DFT results

- Mg2Sc (10-10) (P6_3/mmc, hexagonal), slab thickness = 8.3 Å: DFT-r2SCAN work function 3.57 eV
- WCrN2 (P3m1): DFT-PBEsol (remark: doubtful) computed band gap 0.00 eV
- alpha-MgSO4, Mg_S^0 defect, vs. pure elements, 36 atoms/cell: DFT-PBEsol (remark: doubtful: the run may have ended in a false, metastable or unconverged electronic or spin state) defect formation energy 8.28 eV
- SrIn2As2 (P6_3/mmc, hexagonal), Pb_As defect, substituted fraction x = 1/12: MACE-MPA-0 (machine-learned potential) substitution energy 1.48 eV
- CrMo3C2N2 (P-6m2, hexagonal): DFT-PBE density of states within about 0.4 eV of the Fermi level 0.400 states/eV per atom
- C2/c clinoferrosilite (FeSiO3), (0 0 1)-oriented surface, slab thickness = 5.0 Å: r²SCAN+rVV10 net moment 0.80 μB/atom
- Cs4SnGeI7Cl5 (P1): r²SCAN+D3(BJ)-ATM mean electron mass 0.43 m_e
- SrMnCoAs2 (I-4m2), Ni substituting for Mn, 1 in 5: DFT-PBEsol density of states within about 0.4 eV of the Fermi level 0.701 states/eV per atom, spin polarisation near the Fermi level -11.60 %, net spin moment of the cell 2.412 μB, largest spin moment on one atom 1.153 μB
- In5Al2GaTe8 (C2, monoclinic): DFT-PBEsol energy of formation -0.28 eV/atom
- Tl4In4ICl3Br4 (I4mm, tetragonal): DFT-PBE density 5.724 g/cm³, mean distance to the nearest neighbour 3.275 Å, lattice constant a 8.044 Å, lattice constant c 16.41 Å, mean distance from Cl to its 14 nearest neighbours 3.735 Å, mean distance from I to its 14 nearest neighbours 3.772 Å
- C54 TiSi2 (Fddd, orthorhombic): PET-OMat-S (machine-learned potential) volume 14.1 Å³/atom; vs expt.: volume = 14.14 Å³/atom (diffraction)
- WMoS4 (P-3m1, trigonal), P_S defect (site 3 of 4), substituted fraction x = 1/32: r²SCAN+D3(BJ) substitution energy 1.94 eV